crystal; symmetry; case; theory; result; experimental value
OsV₂B₂; P4/mbm, no. 127; -; DFT (r2SCAN); E_f -0.7 eV/atom; -
Th3Ni3Sb4; I-43d; -; r2SCAN+rVV10; magnetic moment 0.0 μB per atom; -
ZnP₂; P4₁2₁2, no. 92; -; hybrid DFT (HSE06); "calculated direct gap Eg^dir 2.30 eV; D_calc 3.53 g cm⁻³; ΔE vs. competing phases -116 meV atom⁻¹"; smallest direct gap = 2.46 eV (optical spectra), density = 3.51 g/cm³ (tetragonal)
CoRbO₂; I-42d, no. 122; start: HSE06; G₀W₀@HSE06; "HSE06+G0W0 band gap 3.26 eV; minimum direct quasiparticle gap within a single spin channel (G_0W_0, HSE06 starting point) 3.27 eV; splitting between majority- and minority-spin conduction band edges in HSE06-based G0W0 0.00 eV; VBM spin splitting (G0W0, HSE06 starting point) 0.00 eV"; -
WMnO₄; I4₁/a, no. 88; -; r2SCAN+U; min(donor d weight at VB edge, acceptor d weight at CB edge) 42 %; -
KSi; P-43n, no. 218; -; hybrid DFT (HSE06); calculated direct gap Eg^dir 1.82 eV; -
Rb₇Br₉; Pccm, no. 49; -; hybrid DFT (HSE06); calculated direct gap Eg^dir 3.36 eV; -
Pb₂Tl₃Na₃F₁₀; C2/m, no. 12; -; DFT (r2SCAN); E_f -2.4 eV/atom; -
ZnLi₂SiS₄; I-4, no. 82; -; r2SCAN, of the electrons alone; "refractive index 2.089; refractive index anisotropy (Δn) 0.055"; -
Mn(OH)Cl; Pnma; -; r2SCAN+U+rVV10; "maximum on-site magnetic moment 4.20 Bohr magnetons; magnetization 0.00 T; E(lowest non-FM order) − E(FM) -4 meV per magnetic atom"; -
MnAg₂F₆; P4₂/mnm, no. 136; -; DFT (PBE); "D_calc 4.58 g cm⁻³; cohesive energy 3.58 eV/atom"; -
AgYBaSe₃; Cmcm, no. 63; -; r2SCAN+rVV10; volume 27 Å^3/atom; volume = 26.36 Å³/atom (diffraction)
LuKRb₂Br₆; P2₁/c, no. 14; -; hybrid DFT (HSE06); calculated direct gap Eg^dir 5.59 eV; -
Be₃Li₂KP₃; P-31m, no. 162; -; r2SCAN+rVV10; E_f -0.6 eV/atom; -
B₂O₂NH; Cc, no. 9; -; hybrid DFT (HSE06); volume 6 Å^3/atom; -
Mo₂TiC₃; P6₃/mmc, no. 194; -; DFT (r2SCAN); E_f -0.5 eV/atom; -
GeF4; I-43m; -; r2SCAN+rVV10; "D_calc 3.38 g cm⁻³; ΔE vs. competing phases 36 meV atom⁻¹; cohesive energy 4.03 eV/atom"; density = 3.148 g/cm³ (solid)
SrAg₂SiS₄; I-42m, no. 121; -; DFT (r2SCAN); "D_calc 4.34 g cm⁻³; ΔE vs. competing phases -13 meV atom⁻¹; cohesive energy 4.02 eV/atom"; density = 4.379 g/cm³ (tetragonal, X-ray density)
BeCo₆P₄; P-6m2, no. 187; -; DFT (r2SCAN); "maximum on-site magnetic moment 0.49 Bohr magnetons; magnetization 0.24 T; absolute value of the spin polarization at EF 31 %; E(lowest non-FM order) − E(FM) 5 meV per magnetic atom"; -
RbCa2BrCl4; I4/mcm; -; DD-r2SCANH with spin-orbit coupling; calculated band-gap energy 7.8 eV; -
CoVO4; I41md; -; r2SCAN+U+rVV10; E_f -1.8 eV/atom; -
CuZrHfP₂; P-3m1, no. 164; -; DFT (r2SCAN); incompressibility 153 GPa; -
Mn₂Ge; P6₃/mmc, no. 194; -; DFT (r2SCAN); "D_calc 6.85 g cm⁻³; ΔE vs. competing phases 42 meV atom⁻¹; cohesive energy 3.59 eV/atom; D(EF) 0.53 per eV per atom"; -
FeGdB₄; Pbam, no. 55; -; DFT (r2SCAN); "D_calc 7.27 g cm⁻³; ΔE vs. competing phases -4 meV atom⁻¹; cohesive energy 6.12 eV/atom; D(EF) 0.20 per eV per atom"; -